Computed values

1. cubic Na$_2$MoO$_4$: DFT-PBEsol computed bandgap 4.45 eV [measured: optical gap = 4.57 eV (absorption edge from [F(R)hv]^2 plot, UV-Vis diffuse reflectance)]
2. LiInO$_2$ in I4$_1$/amd, (110) facet, 9.2 Å thick film: HSE06@PBE computed bandgap 3.05 eV [measured: LiInO2 (I41/amd): optical gap = 4.0 eV (from a Tauc plot, at an unstated temperature, by diffuse reflectance, on a powder)]
3. CaCoNiP$_2$ in I-4m2: DFT-PBEsol lattice constant a 3.825 angstrom, lattice parameter c 9.328 angstrom, mass per unit volume 5.345 g/cc, average nearest-neighbor distance ⟨d$_{NN}$⟩ 2.379 angstrom, shortest nearest-neighbor distance 2.237 angstrom
4. AlN in Fm-3m: DFT (LDA) computed bandgap 4.39 eV [measured: AlN (phase not stated): band gap = 6.2 eV (298 K, second group's measurement, ±0.1 eV, optical absorption)]
5. InGaAlAs$_3$, (11-20)-oriented film, approximately 8 Å thick, indexed in the ordered unit cell, with N on the outermost As sites: HSE06@PBE computed bandgap 1.55 eV
6. FeCoB in Pbcm, (010) facet, 5.0 Å thick film: DFT-PBE magnetization M 1.12 μ_B/atom
7. BaZrO3 in I4/mcm: DFT-PBE lattice constant a 5.981 angstrom, lattice parameter c 8.465 angstrom
8. ScAlN$_2$ in R-3m, (10-10) facet, 5.3 Å thick film: DFT-PBEsol electron affinity χ 4.07 eV
9. RhAuPb4 in I422, (100) surface, 14.2 Å film: DFT (LDA) electronic density of states near the Fermi level (within about 0.2 eV) 0.508 states/eV per atom
10. WMoS$_3$Se in P3m1, I replacing Se, sublattice concentration 1/4: PBE+D3(BJ) lattice constant a 3.188 angstrom, lattice parameter c 12.37 angstrom, average distance from the impurity site to the 3 nearest atoms 2.769 angstrom, ΔV$_{atom}$/V$_{atom}$ 1.169 %
11. YSc2In2N5 in Imm2, (010) surface, 9.2 Å film: DFT-r2SCAN ionization energy 4.03 eV
12. Sr$_2$N in R-3m, (11-20) facet, 3.8 Å thick film: DFT-PBEsol surface energy per unit area 0.45 J m-2
13. hexagonal GeSb$_4$Te$_7$: r²SCAN+rVV10 lattice constant a 4.269 angstrom, lattice parameter c 24.07 angstrom [measured: a = 4.21, c = 23.65 Å (hexagonal)]
14. BiSbTe$_3$ in Cm, two-dimensional (2D) nanosheet, 1 monolayer: PBE+D3(BJ) average nearest-neighbor distance ⟨d$_{NN}$⟩ 3.036 angstrom, vertical height h between the lowest and highest atoms 7.550 angstrom, lattice constant a 4.289 angstrom, cell parameter along the b axis 22.34 angstrom
15. Ga$_8$Se$_7$S in Cm, two-dimensional (2D) nanosheet, 2-layer-thick film: PBE+D3(BJ) (remark: doubtful) cleavage energy 0.33 J m-2
16. FeNi$_3$B$_4$ in Pm, Mo replacing Fe, sublattice concentration 1/4: DFT-r2SCAN electronic density of states near the Fermi level (within about 0.4 eV) 0.320 states/eV per atom, spin polarization near the Fermi level -7.55 %, total spin magnetic moment of the cell 4.678 μB, maximum spin magnetic moment on a single atom 1.790 μB